DFT results

Formula & Symmetry & Case & Method & Theoretical band gap [eV] & experiment \\
\hline
Y$_{2}$HgSe$_{4}$ & P3m1 & pressure: 1.5 GPa & PBE & 0.18 & - \\
half-Heusler TiPtGe & F-43m & - & HSEsol & 1.66 & - \\
SrBi & Cmcm & pressure: 1.5 GPa & PBEsol & 0.00 & - \\
cubic Rb$_{3}$Bi & - & -1.6% [110] uniaxial strain & r2SCAN & 0.52 & - \\
α-Al2O3 & R-3c & at 15 GPa & WC & 6.69 & Al2O3 (corundum, R-3c) at ambient pressure: band gap 9.1 eV (300 K, normal-incidence specular reflectance) \\
Zn3HgS3Se & Pm & - & PBEsol & 0.61 & - \\
Li$_{2}$AgPb & F-43m & - & PBE & 0.00 & - \\
GaS & R-3m & +1.2% biaxial strain in the (0001) plane & PBE+D3(BJ) & 1.14 & GaS (3-layer polytype, R-3m): band gap 2.55 eV (film, room-temperature photoluminescence) \\
Mg2H2O3 & - & sheet, +1.5% biaxial strain in its plane & HSE06@PBE & 4.26 & - \\
Na$_{6}$Cl$_{5}$I & Cmmm & - & r2SCAN & 5.33 & - \\
CoNiSi4 & R-3m & +3% uniaxial strain along [0001] & PW91 & 0.00 & - \\
TiO$_{2}$ & Pca2$_{1}$ & pressure: 7.5 GPa & PW91 & 2.25 & TiO2 (phase not stated) at ambient pressure: band gap 3.1 eV (approximate) \\